When NaZnHBr₂ in Pmmm is calculated with PBE, the volume is 20.8 Å³ per atom.
When 3R-InCuO₂ (at 1.5 GPa) is calculated with MACE-MPA-0+D3(BJ) (machine-learned potential), the volume is 13.9 Å³ per atom. As measured, InCuO2 (R-3m) at ambient pressure has a volume of 13.60 Å³/atom (diffraction).
When MgZnO2 in P3m1 is calculated with WC, the volume is 11.9 Å³ per atom.
When w-aluminum nitride is calculated with PBE, the volume is 10.6 Å³ per atom. As measured, it has a volume of 10.43 Å³/atom (diffraction).
We ran r²SCAN on SiGeO4 in P21 and found that its volume is 15.4 Å³ per atom.
When HfZr₄O₁₀ in I4/m (+0.75% equibiaxial strain in (001)) is calculated with PET-OMat-S+D3(BJ) (machine-learned potential), the volume is 11.1 Å³ per atom.
When W2Sn2S3Se5 in P3m1 (at 4 GPa) is calculated with PBE+D3(BJ), the volume is 19.7 Å³ per atom.
When Ti₆CN₅ in C2/m (+1% equibiaxial strain in (100)) is calculated with r²SCAN, the volume is 9.8 Å³ per atom.
When gray tin (tin) is calculated with PBEsol, the volume is 34.9 Å³ per atom. In experiments on it, the volume is 34.19 Å³/atom (diffraction).
We ran PBEsol on Cd₂SSe in P4/mmm (uniaxial strain ε = +0.8% along [001]) and found that its volume is 21.2 Å³ per atom.
When TaMoN in P4/nmm (-1.6% uniaxial strain along [100]) is calculated with PBE, the volume is 12.4 Å³ per atom. As measured, unstrained TaMoN (P4/nmm) has a volume of 12.34 Å³/atom (diffraction).
We ran MACE-MPA-0 (machine-learned potential) on Mg₃Cd₂Zn₃O₈ in P3m1 (uniaxial strain ε = +3% along [11̄00]) and found that its volume is 13.5 Å³ per atom.
We ran PBEsol on Y₂CuO₄ in I4/mmm and found that its volume is 12.1 Å³ per atom.
When HfWO₅ in Pm (uniaxial strain ε = +2.25% along [100]) is calculated with PBE, the volume is 14.2 Å³ per atom.
When PbSSe4 in Pmn21 is calculated with rev-vdW-DF2, the volume is 26.2 Å³ per atom.
We ran LAK on Hg₂SeTe in P3m1 and found that its volume is 34.8 Å³ per atom.
When NiFe in R3̄m (uniaxial strain ε = +1% along [0001]) is calculated with PBEsol, the volume is 10.8 Å³ per atom. In experiments on unstrained NiFe (P4/mmm), the volume is 11.49 Å³/atom (diffraction).
We ran rigid-ion Morse (force field) on CaSnO3 in R-3 (at 3 GPa) and found that its volume is 13.1 Å³ per atom. As measured, CaSnO3 (R-3) at ambient pressure has a volume of 13.29 Å³/atom (diffraction).
We ran PBE on InAgO in P4/mmm and found that its volume is 18.1 Å³ per atom.
We ran PET-OMat-S (machine-learned potential) on FeCo₂Ni₃ in C2/m (at 5 GPa) and found that its volume is 10.7 Å³ per atom.
When HfSiC₂ in P3m1 is calculated with PBEsol, the volume is 12.9 Å³ per atom.
We ran r²SCAN on α-tungsten trioxide in P4/nmm and found that its volume is 13.9 Å³ per atom. In experiments on it, the volume is 13.83 Å³/atom (diffraction).
When CuBiO₂ in P4mm is calculated with PBE+D3(BJ), the volume is 14.1 Å³ per atom.
We ran GFN1-xTB (tight binding) on NbW2MoSe8 in Pmm2 and found that its volume is 18.7 Å³ per atom.
We ran r²SCAN on HfZr2Nb2N5 in R3m (+0.8% biaxial strain in the (0001) plane) and found that its volume is 11.5 Å³ per atom.
When AgAuSn₆Bi₂ in P2 is calculated with LDA, the volume is 25.6 Å³ per atom.
When eta-Zr₄Ru₂N (at 8 GPa) is calculated with PET-OMat-S+D3(BJ) (machine-learned potential), the volume is 15.8 Å³ per atom.
When GeSi3C4 in Pmm2 is calculated with PET-MAD-S 1.6 (machine-learned potential), the volume is 10.7 Å³ per atom.
We ran PBEsol on InTaN₂O in C2/m (at 3 GPa) and found that its volume is 11.9 Å³ per atom.
We ran LDA on NbWS₄ in P6̄m2 and found that its volume is 17.6 Å³ per atom.
We ran rev-vdW-DF2 on TaNiGe₂ in I4/mmm and found that its volume is 14.9 Å³ per atom.
We ran MS2 on ScHF₂ in P4/mmm and found that its volume is 15.8 Å³ per atom.